According to PBEsol, RhAl$_{3}$ (P6$_{3}$/mmc, no. 194) has a bulk modulus of 144 GPa.

At the OFR2 level, a neutral silver monovacancy (VAg) in YAgS$_{2}$ (Pnma, no. 62) (pure-element reservoirs, 32-atom supercell) (remark: doubtful: it includes the strain energy of another functional's geometry) shows a formation energy of 1.12 eV.

At the revM06 level, arsenic incorporated on the nitrogen sublattice (AsN) (site 3 of 6) in YSc$_{2}$In$_{3}$N$_{6}$ (Pmm2, no. 25) (1 out of 12) shows a calculated widest gap near the Fermi level of 2.946 eV and a calculated gap between filled and empty levels of 2.946 eV.

According to PBEsol, Au$_{5}$Al (P$\bar{6}$2m, no. 189) has a lattice constant a of 4.970 Å, a lattice constant c of 4.664 Å, a density of 16.84 g/cm³, a mean distance to the nearest neighbour of 2.823 Å and a shortest distance between two atoms of 2.789 Å.

At the LDA level, a two-dimensional crystal of SiTe$_{2}$ (silicon ditelluride) shows a calculated widest gap near the Fermi level of 1.529 eV and a calculated gap between filled and empty levels of 1.529 eV.

At the r²SCAN level, Cd3STe2 (P3m1) shows a lattice constant a of 4.477 Å and a lattice constant c of 10.98 Å.

According to LDA, carbon incorporated on the nitrogen sublattice (CN) (site 3 of 3) in Sc$_{3}$Al$_{2}$N$_{5}$ (R$\bar{3}$m, no. 166) (1 out of 20) (remark: doubtful: it includes the strain energy of another functional's geometry) has a substitution energy of 4.84 eV.

At the r²SCAN level, B$_{5}$As$_{3}$Sb$_{2}$ (C2, no. 5) shows a volume of 15.3 Å³/atom.

According to PET-OMat-S (machine-learned potential), copper incorporated on the manganese sublattice (CuMn) in AlB2-type manganese diboride (1 out of 8) has a substitution energy of 2.73 eV.

At the PET-OMat-S (machine-learned potential) level, antifluorite Li2Te (Fm-3m) shows a volume of 23.0 Å³/atom. Experiment gives it a volume of 22.93 Å³/atom (diffraction).

According to HSE06, a mercury atom occupying an indium lattice site in InGaAl4Sb6 (Pm, no. 6) (site fraction 1/4) has a calculated widest gap near the Fermi level of 1.143 eV and a calculated gap between filled and empty levels of 0.000 eV.

At the r²SCAN level, the (10$\bar{1}$0) facet of Y$_{4}$PdZn$_{2}$Al (R$\bar{3}$m, no. 166) (7.2 Å thin film) shows a mean distance to the nearest neighbour of 2.935 Å, a distance between the film's outermost nuclei of 5.845 Å and a shortest distance between two atoms of 2.753 Å.

At the PET-OMat-S (machine-learned potential) level, the (11-20) surface of ScHfN2 (R-3m) (9.5 Å film) shows a surface energy of 2.57 J/m2.

At the r²SCAN level, a (100) film of TiPd (about 11 Å thick, with Pt for the outermost Pd) shows a density of states within about 0.2 eV of the Fermi level of 0.980 states/eV per atom.

At the PBEsol level, tin incorporated on the antimony sublattice (SnSb) in Y$_{8}$GaSb$_{3}$Te$_{4}$ (R$\bar{3}$m, no. 166) (1 out of 6) shows a density of states within about 0.4 eV of the Fermi level of 0.318 states/eV per atom.

According to r²SCAN, ScMoB2 (Amm2) has a calculated band gap of 0.00 eV.

According to vdW-DF2, Ca$_{3}$MgB$_{16}$ (Pm, no. 6) has an energy of mixing from MgB4 and CaB4 in the Pnma structure of 15.01 meV/atom.

According to LDA, the (10$\bar{1}$1) facet of Y$_{4}$Ir$_{2}$Pd (R$\bar{3}$m, no. 166) (12.3 Å thin film) has a density of states within about 0.2 eV of the Fermi level of 0.705 states/eV per atom.

According to PBEsol, La$_{2}$Rh$_{4}$AuAs$_{3}$ (P$\bar{4}$m2, no. 115) has a density of states within about 0.4 eV of the Fermi level of 0.590 states/eV per atom.

According to rVV10, a two-dimensional crystal of KSnFBr$_{2}$ (P2$_{1}$/m, no. 11) (2 ML) has a calculated band gap of 2.86 eV.

At the r²SCAN level, sulfur incorporated on the carbon sublattice (SC) (site 1 of 4) in Hf$_{5}$ZrC$_{4}$N$_{2}$ (P3m1, no. 156) (1 out of 16) shows a density of states within about 0.4 eV of the Fermi level of 0.187 states/eV per atom.

According to r²SCAN, Al$_{7}$P$_{4}$Sb$_{3}$ (R3, no. 146) has a volume of 23.9 Å³/atom.

At the LDA level, the (010) facet of TiGa$_{2}$F$_{8}$ (C2/m, no. 12) (6.9 Å thin film) (remark: doubtful: it includes the strain energy of another functional's geometry) shows a surface energy of 0.44 J/m2.

At the r2SCAN+rVV10+SOC level, Pt3B2 (R-3c) shows a density of states within about 0.4 eV of the Fermi level of 0.148 states/eV per atom.